[DFT (PBE)] tetragonal Fe1 Nb1 O6 Pb2 [P4/mmm] (remark: not the ground state): a = 3.988 Å, lattice parameter c = 8.203 Å, ρ_calc = 8.391 g/cm³, average nearest-neighbor distance = 2.131 Å, minimum first-shell distance around Fe = 1.994 Å, maximum first-shell Fe–neighbour separation r_max = 2.110 Å [lab value: PbNb0.5Fe0.5O3 (alloy, rhombohedral perovskite, R3m): density 8.47 g/cm³ (ceramic, 298 K, X-ray density, X-ray diffraction)]
[DFT (PBEsol)] trigonal Al1 Ga5 N6 [P3m1], +1% uniaxial strain parallel to [112̄0]: a = 3.170 Å, lattice parameter c = 15.44 Å, ρ_calc = 5.644 g/cm³, average nearest-neighbor distance = 1.932 Å, minimum first-shell distance around N = 1.896 Å, maximum first-shell N–neighbour separation r_max = 1.959 Å
[DFT (PBE)] orthorhombic Co1 Fe1 Hf1 Si2 [Pbcm]: a = 7.387 Å, lattice parameter b = 6.964 Å, lattice parameter c = 5.064 Å
[DFT (PBE)] monoclinic Bi1 Ga1 In2 Sb2 [Cm]: a = 15.40 Å, lattice parameter b = 4.636 Å, lattice parameter c = 6.575 Å, ρ_calc = 5.878 g/cm³, average nearest-neighbor distance = 2.778 Å, lattice parameter β (conventional cell) = 115.2 deg
[DFT (PBEsol)] monoclinic ordered In₀.₅Al₁.₅O₃ [Cm]: a = 11.05 Å, lattice parameter b = 2.970 Å, lattice parameter c = 6.338 Å, ρ_calc = 4.837 g/cm³, average nearest-neighbor distance = 1.870 Å, lattice parameter β (conventional cell) = 105.6 deg
[r2SCAN meta-GGA] Cs2SnBrClI4 [I4mm]: a = 8.229 Å, lattice parameter c = 11.36 Å, ρ_calc = 4.351 g/cm³, average nearest-neighbor distance = 3.024 Å, minimum first-shell distance around Br = 2.657 Å, maximum first-shell Br–neighbour separation r_max = 2.657 Å
[DFT (PBEsol)] trigonal ordered Cd₀.₂₅Zn₀.₇₅S [P3m1], biaxial ε∥ = -1.5%, (0001) plane: a = 3.800 Å, lattice parameter c = 25.76 Å, ρ_calc = 4.504 g/cm³, average nearest-neighbor distance = 2.331 Å, minimum first-shell distance around S = 2.302 Å, maximum first-shell S–neighbour separation r_max = 2.500 Å
[DFT (PBEsol)] rhombohedral Ca1 La2 O6 Sn1 [R3̄], under 3 GPa pressure: a = 5.903 Å, lattice parameter c = 13.91 Å, ρ_calc = 6.319 g/cm³, average nearest-neighbor distance = 2.133 Å, average La-site bond length (3 nearest neighbors) = 2.331 Å
[DFT (PBE)] monoclinic As1 Ga2 In2 N3 [Pm], +0.75% uniaxial strain parallel to [100]: a = 5.908 Å, lattice parameter b = 3.572 Å, lattice parameter c = 6.283 Å, ρ_calc = 6.088 g/cm³, average nearest-neighbor distance = 2.083 Å, minimum first-shell distance around N = 1.959 Å
[DFT (PBE)] chalcopyrite ZnSnAs2 [I-42d], at 6 GPa: a = 5.761 Å, lattice parameter c = 11.58 Å, ρ_calc = 5.769 g/cm³, average nearest-neighbor distance = 2.458 Å, minimum first-shell distance around Sn = 2.590 Å, maximum first-shell Sn–neighbour separation r_max = 2.590 Å [lab value: ZnSnAs2 (I-42d) at ambient pressure: a = 5.851, c = 11.703 Å (experimental value quoted from earlier work), density 5.53 g/cm³ (298 K, pycnometry)]
[DFT (PBE)] hexagonal B4 Co11 Er3 [P6/mmm]: a = 5.000 Å, lattice parameter c = 9.719 Å [lab value: a = 5.022, c = 9.845 Å (Ce3Co11B4 type, 298 K)]
[PBE+D3(BJ)] trigonal Mo1 S8 V1 W2 [P3m1], under 1.5 GPa pressure: a = 3.136 Å, lattice parameter c = 23.50 Å, ρ_calc = 6.397 g/cm³, average nearest-neighbor distance = 2.383 Å, minimum first-shell distance around S = 2.336 Å, maximum first-shell S–neighbour separation r_max = 2.401 Å